First-principles data

We ran PET-MAD-S 1.6 (machine-learned potential) on MgIn [R-3m] and found that its G_Hill is 17.28 GPa, its E_VRH is 45.83 GPa, its single-crystal elastic constant C11 is 59.68 GPa, its single-crystal elastic constant C12 is 28.04 GPa, its single-crystal elastic constant C13 is 38.21 GPa and its single-crystal elastic constant C33 is 74.18 GPa.
We ran PET-OMAD-S (machine-learned potential) on monoclinic Al1 Ga1 In2 P4 [Pm, No. 6] and found that its ω_max(Γ) of the simulation cell is 420.7 cm⁻¹ and its E_mix (ref. InAlP2 and InGaP2, both Pmn21) is 0.895 meV atom⁻¹.
When rhombohedral Ga1 S1 [R3m, No. 160] is calculated with PBE+D3(BJ), the theoretical direct band gap is 1.545 eV. In the lab, Ga1 S1 (hexagonal layered, P63/mmc) shows a smallest direct gap of 3.1 eV.
When a (10-11)-oriented surface of akimotoite (MgSiO3) (11.7 Å thick layer) is calculated with DFT (LDA), the theoretical band gap E_g is 3.46 eV. As measured, bulk MgSiO3 (enstatite, Pbca) has a band gap of 8.8 eV (300 K, normal-incidence specular reflectance).
When a Sn-on-Sb substitution (Sn_Sb) in tetragonal Al1 In1 Sb2 [P-4m2, No. 115] (25% Sn doping, -2.25% biaxial strain in the (001) plane) is calculated with DFT-PBE, the theoretical E_LUMO − E_HOMO is 0.000 eV.
When a half-Heusler ScAuSn(110) slab [F-43m, No. 216] (9.2 Å thick layer) is calculated with DFT-HSE06, the theoretical direct band gap is 0.178 eV.
We ran DFT-r2SCAN on trigonal C12 Ge1 Pb2 Si9 [P3m1, No. 156] and found that its directional harmonic mean hole mass ⟨1/m_h*⟩⁻¹ is 0.638 mₑ.
We ran PBE+D3(BJ) on a sheet of rhombohedral Ga1 In1 S2 [R3m, No. 160] (3-layer-thick film) and found that its CBM effective mass is 0.21 mₑ.
When rhombohedral O3 Sc2 [R-3c, No. 167] is calculated with DFT-PBEsol, the mean atomic volume is 11.6 Å³ per atom. As measured, O3 Sc2 (Ia-3) has a volume of 11.96 Å³/atom (diffraction).
When hexagonal Br1 Cl2 I1 Sr2 [P-6m2, No. 187] is calculated with DFT (LDA) (remark: doubtful: the cell and its end members may not have kept one structure), the E_mix (ref. Sr2Br3I and Sr2Cl3I, both P-6m2) is -2.531 meV atom⁻¹.
When the (10-10) surface of Sc2InN3 [P-3m1] (14.0 Å film) is calculated with MACE-MPA-0 (machine-learned potential), the E_surf is 2.27 J/m2.
When a neutral S-site vacancy (V_S) in trigonal S1 Se3 W2 [P3m1, No. 156] (supercell size: 24 atoms, reference: pure elements) is calculated with DFT-PBE (remark: doubtful: it includes the strain energy of another functional's geometry), the defect formation energy is 3.14 eV.
We ran Buckingham (force field) on a brookite TiO2(010) slab (4.6 Å thick layer) and found that its E_surf is 2.11 J/m2. In experiments on TiO2 (brookite, Pbca), the mean surface energy is 1 J/m² (calorimetry).
When an Ag-on-Pt substitution (Ag_Pt) in rhombohedral Ga1 Hg2 Pb2 Pt1 [R-3m, No. 166] (1 of 4 replaced) is calculated with PET-OMat-S (machine-learned potential), the energy of substitution is 0.74 eV.
We ran DFT-PBEsol on a monoclinic Cd2 Hg3 S3 Te3 Zn1(010) slab [Cm, No. 8] (6.5 Å thick layer) and found that its CBM depth below vacuum is 4.36 eV.
We ran PBE0@PBE on the (010) surface of Ta2O5 [Cmmm] (12.9 Å film) and found that its CBM depth below vacuum is 3.70 eV. Measurements on Ta2O5 (phase not stated) find an electron affinity of 3.3 eV.